Calculated properties

Compound & Symmetry & Theory & Result & measured \\
\hline
rock-salt RbI & - & revPBE & longitudinal speed of sound 2.03 km/s; transverse speed of sound 1.15 km/s; Debye temperature 98.0 K & longitudinal speed of sound 2.245 km/s (298 K), transverse speed of sound 1.179 km/s (NaCl structure, polycrystal, derived from elastic constants and density, VRH average), Debye temperature 115 K (calorimetric, fit at T near theta/2) \\
beta-K$_{2}$CrO$_{4}$ & - & optB88-vdW & volume 16.5 Å³ per atom & volume 16.84 Å³/atom (diffraction) \\
SrMgF$_{4}$ & #4 & optB88-vdW & lattice constant a 7.510 Å; lattice constant b 16.990 Å; lattice constant c 7.831 Å; cell angle β 104.97 degrees & - \\
Ba$_{5}$In$_{4}$Te$_{4}$S$_{7}$ & #44 & DFT (LDA) & lattice constant a 4.314 Å; lattice constant b 38.201 Å; lattice constant c 7.205 Å & a = 4.376, b = 39.11, c = 7.345 Å (293 K, diffraction, on the paper's own axes) \\